[r2SCAN+rVV10] C13H9BrN2 (space group P-1): mean atomic volume = 10.8 A^3/atom
[r2SCAN] GaSnS2 (space group I4/mcm, no. 140): Ga-4s N(EF) per eV per Ga atom = 0.093, Ga-4p N(EF) per eV per Ga atom = 0.050, Sn-5s N(EF) per eV per Sn atom = 0.052, Sn-5p N(EF) per eV per Sn atom = 0.58, S-3p N(EF) per eV per S atom = 0.057
[r2SCAN] rock-salt NiH: bulk elastic modulus = 218 GPa [measured: bulk modulus 191 GPa (gamma2, fcc metal lattice with octahedral H (rocksalt), powder, 300 K, x-ray diffraction equation of state)]
[r2SCAN + spin-orbit coupling] Zn2Sn3O8 (space group C2/m): valence-band spin splitting = 0.00 meV, valence-band spin-splitting strength αv = 0.00 eV Å, energy separation of the spin-split conduction bands = 0.00 meV, spin-splitting parameter α of the conduction band = 0.00 eV Å